Computed values

WC gives NbFeSb in F-43m a Poisson's ratio (Hill average) of 0.296, a longitudinal speed of sound in a polycrystal of 5.829 km/s, a transverse speed of sound in a polycrystal of 3.135 km/s and an elastic Debye temperature of 404.4 K. When it is measured, the Debye temperature is 375 K (polycrystal, calorimetric, C/T vs T² fit below 11 K).
PBEsol gives LaGe3 in Pm-3m a Poisson's ratio (Hill average) of 0.254, a longitudinal speed of sound in a polycrystal of 4.443 km/s, a transverse speed of sound in a polycrystal of 2.552 km/s and an elastic Debye temperature of 306.0 K.
PBEsol gives rock-salt PbTe (remark: doubtful) a Poisson's ratio (Hill average) of 0.246. Measurements on it find a Poisson's ratio of 0.28 (rock salt, ultrasonic sound velocity).
PBE predicts that TaMo3C4 in Pm-3m (with the lattice vectors of TaTi3C4) has a Poisson's ratio (Hill average) of 0.284, a longitudinal speed of sound in a polycrystal of 7.602 km/s, a transverse speed of sound in a polycrystal of 4.175 km/s and an elastic Debye temperature of 633.3 K.
RPBE gives Li2AgPd in Fm-3m a Poisson's ratio (Hill average) of 0.363.
r2SCAN gives Si-I a Poisson's ratio (Hill average) of 0.213, a Vickers hardness (empirical estimate) of 10.47 GPa, a longitudinal speed of sound in a polycrystal of 9.063 km/s, a transverse speed of sound in a polycrystal of 5.471 km/s and an elastic Debye temperature of 662.0 K. As measured, Si (Fd-3m) has a Poisson's ratio of 0.22 (polycrystal, polysilicon), a Knoop hardness of 1150 kgf/mm², or 11.28 GPa (cubic, 298 K), a longitudinal speed of sound of 8.95 km/s (298 K, isotropic average from elastic moduli), a transverse speed of sound of 5845 m/s (diamond, 298 K) and a Debye temperature of 625 K (approximate value).
BLYP predicts that LaB6 in Pm-3m (with the lattice vectors of YB6) has a Poisson's ratio (Hill average) of 0.210, a longitudinal speed of sound in a polycrystal of 8.909 km/s, a transverse speed of sound in a polycrystal of 5.394 km/s and an elastic Debye temperature of 823.9 K. Measurements on unstrained LaB6 (Pm-3m) find a Poisson's ratio of 0.2 and a Debye temperature of 438 K (calorimetric).
GFN1-xTB (tight binding) predicts that TiSi5N8 in F-43m has a Poisson's ratio (Hill average) of 0.240, a longitudinal speed of sound in a polycrystal of 10.05 km/s, a transverse speed of sound in a polycrystal of 5.878 km/s and an elastic Debye temperature of 930.4 K.
PBE predicts that fcc Ag has a Poisson's ratio (Hill average) of 0.363, a longitudinal speed of sound in a polycrystal of 3.602 km/s, a transverse speed of sound in a polycrystal of 1.669 km/s and an elastic Debye temperature of 214.2 K. Measurements on it find a Poisson's ratio of 0.37 (fcc, 298 K), a longitudinal speed of sound of 3.65 km/s (polycrystal, 295 K), a transverse speed of sound of 1.61 km/s (polycrystal, 295 K) and a Debye temperature of 225 K (bulk).
r²SCAN+rVV10 predicts that RbAu in Pm-3m (on the lattice of CsAu) has a Poisson's ratio (Hill average) of 0.195, a longitudinal speed of sound in a polycrystal of 1.758 km/s, a transverse speed of sound in a polycrystal of 1.082 km/s and an elastic Debye temperature of 106.5 K.
PBEsol gives YIn3 in Pm-3m (with the lattice vectors of YTl3) a Poisson's ratio (Hill average) of 0.286, a longitudinal speed of sound in a polycrystal of 3.273 km/s, a transverse speed of sound in a polycrystal of 1.793 km/s and an elastic Debye temperature of 202.7 K.
PBE+D3 predicts that SiAs2 in Pa-3 (with the lattice vectors of SiP2) has a Poisson's ratio (Hill average) of 0.296, a longitudinal speed of sound in a polycrystal of 6.764 km/s, a transverse speed of sound in a polycrystal of 3.639 km/s and an elastic Debye temperature of 484.3 K.
PBEsol gives cubic SnP a Poisson's ratio (Hill average) of 0.265, a longitudinal speed of sound in a polycrystal of 4.940 km/s, a transverse speed of sound in a polycrystal of 2.794 km/s and an elastic Debye temperature of 335.3 K.
LAK gives c-BN a Poisson's ratio (Hill average) of 0.106, a Vickers hardness (empirical estimate) of 62.03 GPa, a longitudinal speed of sound in a polycrystal of 16.42 km/s, a transverse speed of sound in a polycrystal of 10.90 km/s and an elastic Debye temperature of 1958 K. In experiments on it, the Poisson's ratio is 0.12 (single crystal, dense-aggregate value from single-crystal elastic constants), the Knoop hardness is 47 GPa (cubic, HK0.1 load), the longitudinal speed of sound is 16 km/s (zinc blende, orientational average, inelastic X-ray scattering), the transverse speed of sound is 10780 m/s (zincblende, orientational average, from measured elastic moduli) and the Debye temperature is 1700 K (zincblende).
rVV10 gives C in Fd-3m a Poisson's ratio (Hill average) of 0.069, a Vickers hardness (empirical estimate) of 77.20 GPa, a longitudinal speed of sound in a polycrystal of 17.85 km/s, a transverse speed of sound in a polycrystal of 12.15 km/s and an elastic Debye temperature of 2200 K. As measured, C (Fd-3m) has a Poisson's ratio of 0.07 (diamond, indenter), a Vickers hardness of 10000 kgf/mm² (diamond), a longitudinal speed of sound of 18200 m/s (diamond, natural diamond), a transverse speed of sound of 12.8 km/s (diamond) and a Debye temperature of 2200 K (diamond, single crystal, calorimetric).
AM05 gives ReO3-type WO3 a Poisson's ratio (Hill average) of 0.274, a longitudinal speed of sound in a polycrystal of 7.760 km/s, a transverse speed of sound in a polycrystal of 4.332 km/s and an elastic Debye temperature of 598.8 K. As measured, WO3 (phase not stated) has a Debye temperature of 380 K (1 to 55 K, calorimetric, heat capacity).
PBEsol predicts that Pt3Li in Pm-3m has a Poisson's ratio (Hill average) of 0.300, a longitudinal speed of sound in a polycrystal of 4.425 km/s, a transverse speed of sound in a polycrystal of 2.365 km/s and an elastic Debye temperature of 326.2 K.
r2SCAN predicts that AlB2-type HfB2 in P6/mmm (remark: doubtful) has a Poisson's ratio (Hill average) of 0.132 and a longitudinal speed of sound in a polycrystal of 7.324 km/s. In the lab, HfB2 (P6/mmm) shows a Poisson's ratio of 0.12 (AlB2 type).
PBEsol predicts that Cu3GaN in Pm-3m has a Poisson's ratio (Hill average) of 0.392, a longitudinal speed of sound in a polycrystal of 4.954 km/s, a transverse speed of sound in a polycrystal of 2.088 km/s and an elastic Debye temperature of 306.9 K.
PBE gives cubic PbHfO3 a Poisson's ratio (Hill average) of 0.279, a longitudinal speed of sound in a polycrystal of 5.309 km/s, a transverse speed of sound in a polycrystal of 2.941 km/s and an elastic Debye temperature of 400.0 K.
RPBE gives 3C-SiC in F-43m a Poisson's ratio (Hill average) of 0.153, a Vickers hardness (empirical estimate) of 28.70 GPa, a longitudinal speed of sound in a polycrystal of 12.20 km/s, a transverse speed of sound in a polycrystal of 7.807 km/s and an elastic Debye temperature of 1160 K. When it is measured, the Poisson's ratio is 0.16 (beta, ceramic, sintered, about 93% dense), the microindentation hardness is 2500 kgf/mm² (β, cubic), the longitudinal speed of sound is 11.2 km/s (cubic) and the Debye temperature is 1200 K (3C, quoted as acoustic-phonon Debye temperature, approximate). When SiC (phase not stated) is measured, the transverse speed of sound is 7.27 km/s (approximate).
PBEsol gives vacancy-ordered double perovskite Cs2SnCl6 in Fm-3m a Poisson's ratio (Hill average) of 0.266, a longitudinal speed of sound in a polycrystal of 2.315 km/s, a transverse speed of sound in a polycrystal of 1.307 km/s and an elastic Debye temperature of 138.1 K.
r2SCAN predicts that Au2O in Pn-3m has a Poisson's ratio (Hill average) of 0.478, a longitudinal speed of sound in a polycrystal of 3.067 km/s, a transverse speed of sound in a polycrystal of 0.622 km/s and an elastic Debye temperature of 81.30 K.
PBEsol predicts that Ba3GeSe4 in Pm-3m has a Poisson's ratio (Hill average) of 0.282, a longitudinal speed of sound in a polycrystal of 3.773 km/s, a transverse speed of sound in a polycrystal of 2.079 km/s and an elastic Debye temperature of 216.0 K.